Simulation summary

1. Ta2MoS2Se4 (P3m1): HSE06+D3(BJ) density of states N(E) averaged over approximately E_F ± 0.2 eV 0.341 states/eV per atom
2. Zr2InB (R-3m): PBEsol+SOC volume per atom 19.0 A^3/atom
3. orthorhombic AgCNS (Pnnm), uniaxial strain ε = +2% along [001]: GGA-PBEsol effective mass of electrons 0.63 m0
4. CsHI2 (I4/mcm): HSE06 volume per atom 44.1 A^3/atom
5. MnPt2Ga (Fm-3m): r²SCAN calculated bandgap 0.00 eV
6. 3R-tantalum disulfide (R3m), under biaxial strain of +1% in the (0001) plane, other dimensions fixed: BEEF-vdW calculated bandgap 0.00 eV
7. Cd3Se2Te (P2/m): GGA-PBEsol volume per atom 24.0 A^3/atom
8. Hf3GaC (Pm-3m): MS-B86bl density of states N(E) averaged over approximately E_F ± 0.2 eV 0.463 states/eV per atom
9. W5Mn3 (I4/mmm), in the Fe5Mn3 lattice: r²SCAN elastic stiffness coefficient c33 788.6 GPa, elastic stiffness coefficient c44 218.9 GPa, isotropic Poisson ratio (VRH) 0.348, longitudinal sound speed in the polycrystalline material 6.677 km s⁻¹, aggregate shear-wave velocity V_S 3.226 km s⁻¹, elastic-constant Debye temperature T_D 474.5 K
10. TaNb2S3Se3 (P3m1): r2SCAN-L (remark: doubtful: it includes the strain energy of another functional's geometry) heat of formation -1.02 eV/atom
11. SrCu2GeSb2 (P-3m1): GGA-PBEsol bulk modulus 59 GPa
12. Ti2Si3C5 (I-4m2), in the Hf2Si3C5 lattice: PBEsol+DMFT largest long-lived d-shell local moment in the paramagnetic state 0.060 μ_B, maximum instantaneous local moment of a d shell 1.453 μ_B
13. WIr2Co (I4/mmm), 90° spin-spiral state: LDA net magnetic moment μ 0.00 μ_B/atom
14. calcium metavanadate (P4/mmm): GGA-PBEsol density of states N(E) averaged over approximately E_F ± 0.2 eV 0.141 states/eV per atom
15. CuAgIrBr6 (R3), -2.4% biaxial strain in the (0001) plane: rVV10 density of states N(E) averaged over approximately E_F ± 0.2 eV 0.866 states/eV per atom, ΔE vs. the undeformed cell 6.880 meV atom⁻¹, average in-plane stress (tensile positive) -1.829 GPa
16. ZrFeS2 (Pmma): r²SCAN (remark: not the ground state) heat of formation -1.09 eV/atom
17. CuPt (Pmma): TM density of states N(E) averaged over approximately E_F ± 0.2 eV 0.800 states/eV per atom
18. AuCdAlTe3 (Cm): r²SCAN bulk modulus 49 GPa
19. VMo2S4 (C2/m): MS-PBEl heat of formation -0.75 eV/atom
20. CaCu2O3 (Pmmn), uniaxial strain ε = -3% along [100]: r²SCAN (remark: doubtful) b-axis lattice constant 10.61 Å, cell parameter along the c axis 3.449 Å; vs measured: CaCu2O3 (Pmmn): a = 9.946, b = 4.079, c = 3.46 Å (on the paper's own axes)
21. MoCoPt6 (P4/mmm): GGA-PBEsol (remark: not the ground state) density ρ 18.93 g cm⁻³, mean nearest-neighbor separation 2.731 Å, cell length a 3.887 Å, cell parameter along the c axis 7.695 Å, ⟨d_NN⟩ (Mo site, 12-fold coordination) 2.744 Å
22. CaFe2Si2 (I4/mmm), uniaxially strained by -3% along [001], zero transverse strain: GGA-PBEsol ΔE vs. the undeformed cell 7.286 meV atom⁻¹, uniaxial stress (+ tensile, − compressive) -4.870 GPa
23. WRu2Pt (Amm2), -3% biaxial strain parallel to (001): GGA-PBEsol density of states N(E) averaged over approximately E_F ± 0.2 eV 0.734 states/eV per atom, ΔE vs. the undeformed cell 44.11 meV atom⁻¹, average in-plane stress (tensile positive) -17.31 GPa
24. Li4PtO4 (I4/m): GGA-PBEsol (remark: doubtful: the cell is unstable against strain in DFT) elastic stiffness coefficient c44 35.05 GPa, isotropic Poisson ratio (VRH) 0.325